Formula	Symmetry	Case	Theory	Remark	Result	measured
thortveitite-type magnesium pyroarsenate	-	uniaxial strain ∥ [010]: +2%, transverse dimensions constant	PBEsol0	-	onset energy of strong light absorption (abs. coeff. 10/μm) 7.045 eV; 589 nm reflectivity 6.255 %; RI at 589 nm 1.667; imaginary refractive index (589 nm) 0.000; RI at 193 nm 1.924; imaginary refractive index (193 nm) 0.048	-
O6 Sn2 V1	P42/mnm	-	GGA-PBEsol	not the ground state	onset energy of strong light absorption (abs. coeff. 10/μm) 2.489 eV; 589 nm reflectivity 24.36 %; RI at 589 nm 2.940; imaginary refractive index (589 nm) 0.151; RI at 193 nm 1.964; imaginary refractive index (193 nm) 1.175	-
Mg1 O4 Sr1	C2	ε_biax = +1.5% in the (100) plane, all other strains zero	GGA-PBEsol	-	onset energy of strong light absorption (abs. coeff. 10/μm) 3.429 eV; 589 nm reflectivity 10.77 %; RI at 589 nm 1.977; imaginary refractive index (589 nm) 0.000; RI at 193 nm 2.262; imaginary refractive index (193 nm) 0.225	-
NiAs-type BaO	P63/mmc	-	DD-r2SCANH	-	onset energy of strong light absorption (abs. coeff. 10/μm) 5.619 eV; 589 nm reflectivity 10.65 %; RI at 589 nm 1.969; imaginary refractive index (589 nm) 0.000; RI at 193 nm 2.592; imaginary refractive index (193 nm) 0.339	BaO (Fm-3m): refractive index 1.98 (at 589 nm, made by fusion)
C3 N6 Sc1 Y1	Cm	-	HSE06 hybrid DFT	-	onset energy of strong light absorption (abs. coeff. 10/μm) 4.288 eV; 589 nm reflectivity 14.51 %; RI at 589 nm 2.231; imaginary refractive index (589 nm) 0.000; RI at 193 nm 2.188; imaginary refractive index (193 nm) 1.291	-
As1 B4 Bi1 Sb2	Amm2	under biaxial strain of +1.6% in the (001) plane	evGW0@r2SCAN	-	onset energy of strong light absorption (abs. coeff. 10/μm) 2.920 eV; 589 nm reflectivity 32.33 %; RI at 589 nm 3.635; imaginary refractive index (589 nm) 0.072; RI at 193 nm 2.165; imaginary refractive index (193 nm) 3.196	-
cubic K3ScF6	-	-	r2SCAN meta-GGA	-	onset energy of strong light absorption (abs. coeff. 10/μm) 8.142 eV; 589 nm reflectivity 3.074 %; RI at 589 nm 1.425; imaginary refractive index (589 nm) 0.000; RI at 193 nm 1.560; imaginary refractive index (193 nm) 0.000	-
Al1 O6 Sc3	R3	-	evGW0@r2SCAN	-	onset energy of strong light absorption (abs. coeff. 10/μm) 7.471 eV; 589 nm reflectivity 9.452 %; RI at 589 nm 1.888; imaginary refractive index (589 nm) 0.000; RI at 193 nm 2.209; imaginary refractive index (193 nm) 0.000	-
potassium cyanide	Cc	at 2 gigapascals	DD-PBE0	-	onset energy of strong light absorption (abs. coeff. 10/μm) 10.25 eV; 589 nm reflectivity 3.414 %; RI at 589 nm 1.453; imaginary refractive index (589 nm) 0.000; RI at 193 nm 1.528; imaginary refractive index (193 nm) 0.000	KCN (Fm-3m) at ambient pressure: refractive index 1.41 (single crystal, at 589 nm, 298 K)
Hf1 S6 Se2 Zr3	P3m1	-	HSE06 hybrid DFT	-	onset energy of strong light absorption (abs. coeff. 10/μm) 2.125 eV; 589 nm reflectivity 33.09 %; RI at 589 nm 3.652; imaginary refractive index (589 nm) 0.439; RI at 193 nm 2.446; imaginary refractive index (193 nm) 1.826	-
F4 O2 Rb2 Te1	I4/m	-1.5% [100] uniaxial strain	GW (G₀W₀@r2SCAN)	-	onset energy of strong light absorption (abs. coeff. 10/μm) 8.419 eV; 589 nm reflectivity 3.168 %; RI at 589 nm 1.433; imaginary refractive index (589 nm) 0.000; RI at 193 nm 1.513; imaginary refractive index (193 nm) 0.000	-
As1 K1 Na1 Rb1	P63mc	cell parameters taken from RbKNaSb	HSE06 hybrid DFT	-	onset energy of strong light absorption (abs. coeff. 10/μm) 1.746 eV; 589 nm reflectivity 36.49 %; RI at 589 nm 3.195; imaginary refractive index (589 nm) 1.589; RI at 193 nm 0.836; imaginary refractive index (193 nm) 0.596	-
Ag2 S1 Sn1 Te3 Zn1	Cm	under biaxial strain of +2% in the (001) plane	r2SCAN meta-GGA	doubtful: so small a gap may close between the k-points	onset energy of strong light absorption (abs. coeff. 10/μm) 1.314 eV; 589 nm reflectivity 25.24 %; RI at 589 nm 2.849; imaginary refractive index (589 nm) 0.654; RI at 193 nm 1.649; imaginary refractive index (193 nm) 1.946	-
wurtz-stannite Cu2HgSiSe4	-	-	r2SCANh	-	onset energy of strong light absorption (abs. coeff. 10/μm) 2.114 eV; 589 nm reflectivity 28.94 %; RI at 589 nm 3.257; imaginary refractive index (589 nm) 0.461; RI at 193 nm 2.284; imaginary refractive index (193 nm) 1.458	-
BaSiO3	P212121	+1.2% biaxial strain in the (001) plane	HSE06 hybrid DFT	-	onset energy of strong light absorption (abs. coeff. 10/μm) 7.455 eV; 589 nm reflectivity 6.239 %; RI at 589 nm 1.666; imaginary refractive index (589 nm) 0.000; RI at 193 nm 1.896; imaginary refractive index (193 nm) 0.001	unstrained BaSiO3 (P212121): refractive index 1.67
Cd1 K1 O2 Rb1	I4mm	under biaxial strain of -1.5% in the (001) plane	r2SCAN meta-GGA	-	onset energy of strong light absorption (abs. coeff. 10/μm) 3.180 eV; 589 nm reflectivity 11.44 %; RI at 589 nm 2.022; imaginary refractive index (589 nm) 0.004; RI at 193 nm 1.266; imaginary refractive index (193 nm) 0.542	-
Al2 Ga4 N5 P1	Cm	-	r2SCAN0	-	onset energy of strong light absorption (abs. coeff. 10/μm) 4.795 eV; 589 nm reflectivity 15.73 %; RI at 589 nm 2.315; imaginary refractive index (589 nm) 0.001; RI at 193 nm 3.088; imaginary refractive index (193 nm) 0.663	-
Sn5S2SeTe2	I4mm	-	mTASK	doubtful	onset energy of strong light absorption (abs. coeff. 10/μm) 0.825 eV	-
cubic perovskite lanthanum aluminate	-	-	r2SCAN meta-GGA	-	onset energy of strong light absorption (abs. coeff. 10/μm) 5.189 eV; 589 nm reflectivity 13.02 %; RI at 589 nm 2.129; imaginary refractive index (589 nm) 0.000; RI at 193 nm 2.181; imaginary refractive index (193 nm) 0.818	LaAlO3 (R-3c): refractive index 2 (at 1240 nm, spectroscopic ellipsometry)
F5 H1 Hf1 K2	Amm2	at 8 gigapascals	GGA-PBEsol	-	onset energy of strong light absorption (abs. coeff. 10/μm) 5.502 eV; 589 nm reflectivity 6.668 %; RI at 589 nm 1.696; imaginary refractive index (589 nm) 0.000; RI at 193 nm 1.485; imaginary refractive index (193 nm) 0.424	-
Cu2 Se3 Si1	Cc	-	MS1	-	onset energy of strong light absorption (abs. coeff. 10/μm) 1.611 eV; 589 nm reflectivity 31.07 %; RI at 589 nm 3.333; imaginary refractive index (589 nm) 0.753; RI at 193 nm 2.452; imaginary refractive index (193 nm) 1.808	-
Li4CdN2	C2/m	-	HSE06 hybrid DFT	-	onset energy of strong light absorption (abs. coeff. 10/μm) 2.865 eV; 589 nm reflectivity 21.33 %; RI at 589 nm 2.716; imaginary refractive index (589 nm) 0.000; RI at 193 nm 1.674; imaginary refractive index (193 nm) 1.417	-
Ag4 C4 N4 S1 Te3	Pm	under biaxial strain of +1.5% in the (001) plane	Hartree-Fock	-	onset energy of strong light absorption (abs. coeff. 10/μm) 9.018 eV; 589 nm reflectivity 6.560 %; RI at 589 nm 1.689; RI at 193 nm 1.851; imaginary refractive index (193 nm) 0.000	-
Ag1 Ba1 Hf1 Na1 S4	P-42c	-	GGA-PBEsol	-	onset energy of strong light absorption (abs. coeff. 10/μm) 2.590 eV; 589 nm reflectivity 23.62 %; RI at 589 nm 2.886; imaginary refractive index (589 nm) 0.111; RI at 193 nm 1.877; imaginary refractive index (193 nm) 1.570	-
Be1 Ca1 O2	I-42d	-	revTPSS	-	onset energy of strong light absorption (abs. coeff. 10/μm) 5.737 eV; 589 nm reflectivity 10.41 %; RI at 589 nm 1.953; imaginary refractive index (589 nm) 0.000; RI at 193 nm 2.544; imaginary refractive index (193 nm) 0.685	-
Al1 K1 Se2	I4/mcm	under biaxial strain of +1.2% in the (001) plane	HSE06 hybrid DFT	-	onset energy of strong light absorption (abs. coeff. 10/μm) 4.775 eV; 589 nm reflectivity 13.77 %; RI at 589 nm 2.180; imaginary refractive index (589 nm) 0.000; RI at 193 nm 2.597; imaginary refractive index (193 nm) 1.565	-
Ba4O2TeSe	Amm2	-	HSE06 hybrid DFT	-	onset energy of strong light absorption (abs. coeff. 10/μm) 3.796 eV; 589 nm reflectivity 14.70 %; RI at 589 nm 2.244; imaginary refractive index (589 nm) 0.000; RI at 193 nm 1.861; imaginary refractive index (193 nm) 1.361	-
Al6NP4As	P3m1	-	optB86b-vdW	-	onset energy of strong light absorption (abs. coeff. 10/μm) 3.295 eV; 589 nm reflectivity 27.95 %; RI at 589 nm 3.237; imaginary refractive index (589 nm) 0.133; RI at 193 nm 1.558; imaginary refractive index (193 nm) 2.695	-
silicon diselenide	P-3m1	-	rev-vdW-DF2	-	onset energy of strong light absorption (abs. coeff. 10/μm) 1.840 eV; 589 nm reflectivity 33.55 %; RI at 589 nm 3.656; imaginary refractive index (589 nm) 0.574; RI at 193 nm 1.729; imaginary refractive index (193 nm) 2.828	-
As1 O16 P2 Sb1 Sc4	Immm	-	MS1	-	onset energy of strong light absorption (abs. coeff. 10/μm) 5.157 eV; 589 nm reflectivity 12.68 %; RI at 589 nm 2.106; imaginary refractive index (589 nm) 0.004; RI at 193 nm 2.362; imaginary refractive index (193 nm) 0.755	-
Bi1 O6 Sc3	R-3	-	HSE06 hybrid DFT	-	onset energy of strong light absorption (abs. coeff. 10/μm) 5.029 eV; 589 nm reflectivity 12.37 %; RI at 589 nm 2.085; imaginary refractive index (589 nm) 0.000; RI at 193 nm 2.656; imaginary refractive index (193 nm) 0.725	-
AgHSe	Cc	-	WC	-	onset energy of strong light absorption (abs. coeff. 10/μm) 1.945 eV; 589 nm reflectivity 32.11 %; RI at 589 nm 3.475; imaginary refractive index (589 nm) 0.669; RI at 193 nm 1.900; imaginary refractive index (193 nm) 1.512	-